Computed values

According to DFT (LDA), TaNi3 (space group Pm-3n) has a cell volume per atom of 11.8 A^3/atom. In the lab, TaNi3 (Pmmn) shows a volume of 12.34 Å³/atom (diffraction). At the PET-MAD-S 1.6 (machine-learned potential) level, Ba₄H₄At₃I (space group I4mm) shows a compression modulus of 19 GPa. According to PET-OMAD-S (machine-learned potential), La₆Cu₃Ni (space group Amm2) (+0.5% uniaxial strain parallel to [010]) has a cell volume per atom of 24.4 A^3/atom. At the DFT-PBEsol level, Ca₃MgO (space group Pm3̄m) shows a DOS near E_F (about ±0.2 eV) of 0.604 states/eV per atom. At the DFT-r2SCAN level, Cs₃Au₂I (space group Immm) shows a calculated lowest direct bandgap of 3.118 eV. According to r²SCAN+SOC, B2 NiMn (space group Pm3̄m) has a magnetization M of 2.38 μB per atom. At the DFT-HSE06 level, TiCrSi₃C₅ (space group P3m1) shows a cell volume per atom of 11.1 A^3/atom. According to HSEsol, AgSn₂ (space group P6₃/mmc) has a cell volume per atom of 23.1 A^3/atom.